Simulation summary

Compound, Space group, experimental value, Theory, Remark, Result
skutterudite CoAs₃, -, "a = 8.206 Å (skutterudite, 298 K)", BEEF-vdW, -, unit cell dimension a 8.319 Å
huanzalaite (MgWO₄), -, "a = 4.688 Å (single crystal, 293 K, single-crystal X-ray diffraction, on the paper's own axes)", rev-vdW-DF2, -, unit cell dimension a 4.702 Å; b 5.712 Å; c-axis lattice parameter 4.948 Å; lattice angle β 90.52 °
silver palladium oxide Ag₂PdO₂, Immm, "a = 3.008, b = 4.555, c = 9.898 Å (diffraction, on the paper's own axes)", vdW-DF-cx, -, unit cell dimension a 2.982 Å; b 4.530 Å; c-axis lattice parameter 9.895 Å
thulium sulfide Tm₂S₃, Ia-3, a = 12.489 Å (diffraction), r2SCAN0, -, unit cell dimension a 12.472 Å
ferberite (FeWO₄), -, "a = 4.725, b = 5.696, c = 4.95 Å (neutron powder diffraction, on the paper's own axes)", revPBE, -, unit cell dimension a 4.775 Å; b 5.790 Å; c-axis lattice parameter 5.007 Å; lattice angle β 89.40 °
orthorhombic CaCl₂, Pnnm, "a = 6.261, b = 6.429, c = 4.167 Å (298 K, X-ray powder diffraction, on the paper's own axes)", r2SCANh, -, unit cell dimension a 6.249 Å; b 6.491 Å; c-axis lattice parameter 4.155 Å
yttrium iron boride Y₂Fe₁₄B, P4₂/mnm, "a = 8.76, c = 12.03 Å", revPBE, -, unit cell dimension a 8.785 Å; c-axis lattice parameter 12.010 Å
half-Heusler TiNiSb, -, a = 5.878 Å (diffraction), r2SCANh, -, unit cell dimension a 5.911 Å
malayaite (CaSnSiO₅), -, "a = 6.668 Å (X-ray diffraction, on the paper's own axes)", PBE+D3, -, unit cell dimension a 6.708 Å; b 8.949 Å; c-axis lattice parameter 7.183 Å; lattice angle β 113.35 °
Nb-Ir compound Nb₃Ir, Pm-3n, a = 5.139 Å (A15), PBE, -, unit cell dimension a 5.164 Å
Nd-Pt compound NdPt₂, Fd-3m, a = 7.694 Å (C15 Cu2Mg type), revTPSS, -, unit cell dimension a 7.700 Å
NiSO4, Cmcm, "a = 5.155, b = 7.842, c = 6.338 Å (diffraction, on the paper's own axes)", PBEsol, -, unit cell dimension a 5.146 Å; b 7.837 Å; c-axis lattice parameter 6.254 Å
Ga2SnGeS6, Fdd2, "a = 7.229, b = 45.366, c = 11.607 Å (298 K, diffraction, on the paper's own axes)", HSE06, -, unit cell dimension a 7.247 Å; b 45.634 Å; c-axis lattice parameter 11.991 Å
K₃Ta₂AsSe₁₁, Cc, -, B3LYP, it relaxed far from the starting structure, unit cell dimension a 15.553 Å; b 13.841 Å; c-axis lattice parameter 10.370 Å; lattice angle β 99.27 °
calcium zinc phosphide CaZn₂P₂, P-3m1, "a = 4.038, c = 6.836 Å (CaAl2Si2 type, X-ray diffraction)", OFR2, -, unit cell dimension a 3.991 Å; c-axis lattice parameter 6.741 Å
Pb₅S₂I₆, C2/m, "a = 14.338, b = 4.437, c = 14.552 Å (single crystal, single-crystal X-ray diffraction, on the paper's own axes)", revPBE, it relaxed far from the starting structure, unit cell dimension a 16.361 Å; b 4.610 Å; c-axis lattice parameter 15.666 Å; lattice angle β 100.29 °
SiI₄, Pa-3, a = 12.01 Å (cubic), PBE, -, unit cell dimension a 13.137 Å
barium aluminum selenide BaAl₄Se₇, Pc, -, BEEF-vdW, -, unit cell dimension a 7.765 Å; b 6.658 Å; c-axis lattice parameter 15.012 Å; lattice angle β 121.01 °
RbBO₂, R-3c, "a = 13.157, c = 7.743 Å (293 K, diffraction)", AM05, -, unit cell dimension a 13.196 Å; c-axis lattice parameter 7.995 Å
cubic SrTiO₃, Pm-3m, "a = 3.904 Å (cubic perovskite, 300 K, X-ray diffraction)", PBE, -, unit cell dimension a 3.935 Å
B2 YAu, Pm-3m, "a = 3.559 Å (CsCl type, 298 K)", PBEsol, -, unit cell dimension a 3.550 Å
CdIn2S4, Fd-3m, a = 10.797 Å, BLYP, -, unit cell dimension a 11.230 Å
hexagonal Na₃Sb, -, "a = 5.36, c = 9.5 Å (α, hexagonal)", BLYP, -, unit cell dimension a 5.417 Å; c-axis lattice parameter 9.637 Å
RbBiGeS4, P21/c, -, optB86b-vdW, -, unit cell dimension a 6.579 Å; b 6.777 Å; c-axis lattice parameter 17.813 Å; lattice angle β 108.44 °